{"formula": "orthorhombic ZnCaO2", "sg": "Cmcm, #63", "xc": "hybrid DFT (HSE06)", "calculated band gap [eV]": 3.9}
{"formula": "AuZn2", "sg": "C2/m", "xc": "hybrid DFT (HSE06)", "calculated band gap [eV]": 0.0}
{"formula": "tetragonal GaPdMg4", "sg": "I422, #97", "xc": "DFT (PBEsol)", "calculated band gap [eV]": 0.0}
{"formula": "Sc2Ni2Si", "sg": "Immm", "case": "-1.5% biaxial strain in the (001) plane", "xc": "HSE12s", "calculated band gap [eV]": 0.0}
{"formula": "BaPdCuSi", "sg": "R3m", "xc": "hybrid DFT (HSE06)", "calculated band gap [eV]": 0.0}
{"formula": "tetragonal MgZnRh2", "sg": "P4/mmm, #123", "xc": "hybrid DFT (HSE06)", "calculated band gap [eV]": 0.0}
{"formula": "wurtzite gallium nitride", "sg": "P6_3mc, #186", "case": "biaxially strained by +2% in the (10-10) plane, cell otherwise fixed", "xc": "hybrid DFT (HSE06)", "calculated band gap [eV]": 2.8, "measured": "unstrained GaN (P63mc): band gap 3.39 eV (bulk)"}
{"formula": "monoclinic GaAlTe2", "sg": "Cm, #8", "xc": "SG4", "calculated band gap [eV]": 1.2}
{"formula": "half-Heusler TiRhSb", "sg": "F-43m", "xc": "evGW@r2SCAN", "calculated band gap [eV]": 1.4}
{"formula": "CSi3", "sg": "Pmmn", "xc": "MS-B86bl", "calculated band gap [eV]": 0.0}
{"formula": "trigonal TiVSi2C4", "sg": "P3m1, #156", "xc": "hybrid DFT (HSE06)", "calculated band gap [eV]": 0.0}
{"formula": "V6GeSn", "sg": "Pm-3", "xc": "DFT (r2SCAN)", "calculated band gap [eV]": 0.0}
{"formula": "hexagonal rubidium dibromoiodide", "sg": "P6_3/mmc, #194", "xc": "DFT (r2SCAN)", "calculated band gap [eV]": 2.2}
{"formula": "hexagonal SnGe", "sg": "P6_3mc, #186", "case": "under uniaxial strain of +0.5% in the [0001] direction", "xc": "hybrid DFT (HSE06)", "calculated band gap [eV]": 0.0}
{"formula": "hexagonal TaLiO2", "sg": "P6_3/mmc, #194", "xc": "DFT (r2SCAN)", "calculated band gap [eV]": 2.1}
{"formula": "rhombohedral Cd2Mg2S3Te", "sg": "R3m, #160", "xc": "HISS", "calculated band gap [eV]": 1.8}
{"formula": "monoclinic AuAg3CsRbAs2", "sg": "Cm, #8", "xc": "HISS+SOC", "calculated band gap [eV]": 1.5}
{"formula": "tetragonal niobium arsenide", "sg": "I4_1md, #109", "case": "under biaxial strain of -1% in the (110) plane", "xc": "hybrid DFT (HSE06)", "calculated band gap [eV]": 0.0, "measured": "unstrained NbAs (I41md): band gap 0 eV (a metal, no gap)"}
{"formula": "hexagonal AlKGe", "sg": "P-6m2, #187", "xc": "PBEsol+D3(BJ)", "calculated band gap [eV]": 0.2}
{"formula": "Rh5Pt", "sg": "P4/mmm", "xc": "HSE12s+SOC", "calculated band gap [eV]": 0.0}
{"formula": "rhombohedral ZnBeTe2", "sg": "R3m, #160", "case": "under biaxial strain of +2.4% in the (0001) plane", "xc": "hybrid DFT (HSE06)", "calculated band gap [eV]": 2.7}
{"formula": "Sc2GeTe", "sg": "P63/mmc", "case": "+3.6% uniaxial strain along [11-20]", "xc": "hybrid DFT (HSE06)", "calculated band gap [eV]": 0.0}
{"formula": "tetragonal InKFr2H2F4", "sg": "I4/mmm, #139", "xc": "DD-r2SCANH+SOC", "calculated band gap [eV]": 8.6}
{"formula": "tetragonal SnAlCuTe4", "sg": "I-4, #82", "xc": "DFT (r2SCAN)", "calculated band gap [eV]": 0.4}
{"formula": "cubic SnLa3O", "sg": "Pm-3m, #221", "case": "under biaxial strain of +1.6% in the (001) plane", "xc": "AM05", "calculated band gap [eV]": 0.0}
{"formula": "trigonal Pt3SSe2Te3", "sg": "P3m1, #156", "case": "under uniaxial strain of +1% in the [1-100] direction", "xc": "HSE06+D3(BJ)", "calculated band gap [eV]": 0.0}
{"formula": "CdMn2ZrO6", "sg": "R3", "xc": "PBEsol+U", "calculated band gap [eV]": 1.1}
{"formula": "SrCa2O3", "sg": "P-3m1", "case": "at 6 GPa", "xc": "DFT (r2SCAN)", "calculated band gap [eV]": 3.9}
{"formula": "orthorhombic NiTiHfSi3", "sg": "Amm2, #38", "xc": "HSE12s", "calculated band gap [eV]": 0.0}
{"formula": "ilmenite CdSnO3", "sg": "R-3", "case": "+1.5% uniaxial strain along [11-20], other dimensions held", "xc": "GW (G0W0 from PBE)", "calculated band gap [eV]": 2.1, "measured": "unstrained CdSnO3 (ilmenite, R-3): band gap 3.07 eV"}
{"formula": "tetragonal Ga3La2Ca", "sg": "P4/mmm, #123", "xc": "DFT (LDA)", "calculated band gap [eV]": 0.0}
{"formula": "rhombohedral KNaF2", "sg": "R-3m, #166", "xc": "rSCAN", "calculated band gap [eV]": 6.8}